First-principles data

## GaAl2AsSb2 (Imm2), (010) face, 19.1 Å thick
DFT-PBE results
E_vac − E_CBM: 4.24 eV

## CaAl2Si2-type BaCd2As2, (10-11) face, 6.9 Å thick
SevenNet-l3i5+D3(BJ) (machine-learned potential) results
surface energy σ: 0.78 J m-2

## CsSi (Cmcm), (001) face, 11.7 Å thick
DFT-PBEsol results
E_vac − EF: 1.68 eV

## LiOH (P4/nmm), Pd substituting for Li, under -1% of biaxial strain in the (001) plane, 1 in 8
DFT-HSE06 results
computed occupied-unoccupied gap: 2.575 eV
total spin magnetic moment of the cell: 1 Bohr magnetons
largest local magnetic moment (spin contribution): 0.761 Bohr magnetons

## ZnSiP2 (P3m1), Cu substituting for Zn, 25% Cu
DFT-PBEsol results
length of lattice vector a: 3.695 Å
c-axis lattice parameter: 6.245 Å
average distance from the dopant site to its 4 nearest neighbors: 2.216 Å
ΔV_atom/V_atom: -2.134 %

## NaCuMoN2 (P-4m2)
PBE+D2 results
density of states N(E) averaged over approximately EF ± 0.4 eV: 0.523 states/eV per atom

## Li2TaNbO6 (R3), neutral V_Nb defect, 40-atom supercell
DFT (LDA) results
computed largest energy gap near the Fermi level: 2.415 eV
computed occupied-unoccupied gap: 0.000 eV

## TaNbC (P3m1), neutral Ta_i defect, vs. pure elements, 27 atoms/cell
DFT-PBEsol results
formation enthalpy: 7.87 eV

## C49 ZrSi2, (001) face, 9.2 Å thick
DFT-r2SCAN results
density of states N(E) averaged over approximately EF ± 0.2 eV: 0.367 states/eV per atom

## CoNiAl2 (I4/mmm), (100) face, 6.1 Å thick
DFT-PBE results
E_vac − EF: 4.82 eV

## Na5InS4 (P21/m)
vdW-DF-cx results
V/N: 23.6 A^3/atom

## Re2C (P63/mmc)
DFT-r2SCAN results
length of lattice vector a: 2.850 Å
c-axis lattice parameter: 9.861 Å
measured: a = 2.842, c = 9.858 Å (powder XRD)

## Co3ZnSi5 (P3m1), neutral Co_Zn defect, 36-atom supercell
DFT-PBE results
remark: doubtful
total spin magnetic moment of the cell: 0.810 Bohr magnetons

## NiSnO2Cl2 (Pmm2), two-dimensional (2D) nanosheet, 2L
rev-vdW-DF2 results
total magnetic moment per atom: 0.34 μB per atom

## WMo3Te4SSe3 (Pm)
r²SCAN+rVV10 results
V/N: 23.3 A^3/atom

## MgP2SnS6 (C2)
r²SCAN+rVV10 results
conduction-band effective mass: 0.82 mₑ

## W2MoSi6 (Immm), (001) face, 9.7 Å thick
PET-OMAD-S (machine-learned potential) results
surface energy σ: 2.84 J m-2

## rutile MoO2, (001) face, 6.4 Å thick
DFT-PBE results
surface energy σ: 0.99 J m-2

## Si3CGe2 (P3m1), Sb_Ge defect (site 1 of 2), 1-in-8 replacement
GFN1-xTB (tight binding) results
density of states N(E) averaged over approximately EF ± 0.4 eV: 0.150 states/eV per atom

## In3Ga2PAs4 (Imm2), (100) face, 6.3 Å thick
PET-OMAD-S (machine-learned potential) results
surface energy σ: 0.61 J m-2

## C54 TiGe2 (Fddd), (100) surface, 6.2 Å film
DFT-PBE results
density of states N(E) averaged over approximately EF ± 0.2 eV: 0.934 states/eV per atom

## chalcopyrite CuGaTe2 (I-42d), (110) surface, 6.4 Å film
DFT-r2SCAN results
E_vac − E_CBM: 4.57 eV

## Ga-I, (010) face, 3.8 Å thick
r²SCAN+D3(BJ) results
remark: doubtful
density of states N(E) averaged over approximately EF ± 0.2 eV: 0.385 states/eV per atom

## NbW3Se8 (P-6m2), I substituting for Se (site 2 of 4), 1 in 24
r²SCAN+rVV10 results
length of lattice vector a: 3.346 Å
c-axis lattice parameter: 26.23 Å
average distance from the dopant site to its 3 nearest neighbors: 2.804 Å
ΔV_atom/V_atom: 0.805 %

## WMo2S4Se2 (P3m1), As_Se defect (next to 3 Mo), 1-in-8 replacement
DFT-PBE results
remark: doubtful: it includes the strain energy of another functional's geometry
ΔE_sub: 1.49 eV

## MgCdS2 (P3m1), (11-20) face, 4.1 Å thick
DFT-PBEsol results
E_vac − E_VBM: 6.47 eV

## MnCoPd2 (Pmmm), (110) face, 6.7 Å thick
DFT-PBE results
surface energy σ: 1.47 J m-2

## wurtzite MgTe (P63mc), (11-20) face, 20.5 Å thick
DFT-PBEsol results
mean nearest-neighbor separation: 2.764 Å
height difference between the highest and lowest nuclei in the film: 18.63 Å
shortest interatomic contact: 2.713 Å

## Ti, (0001)-cut slab, ≈12 Å thick, Ti → Nb substitution at the outermost Ti sites
AM05 results
density of states N(E) averaged over approximately EF ± 0.2 eV: 1.006 states/eV per atom

## W3MoSi8 (Cmmm)
MACE-MPA-0 (machine-learned potential) results
compression modulus: 294 GPa

## FeB-type HfSi (Pnma), (100) face, 10.3 Å thick
PET-OMat-S (machine-learned potential) results
surface energy σ: 2.30 J m-2

## B2 ZrOs
DFT-PBEsol results
density of states N(E) averaged over approximately EF ± 0.4 eV: 0.237 states/eV per atom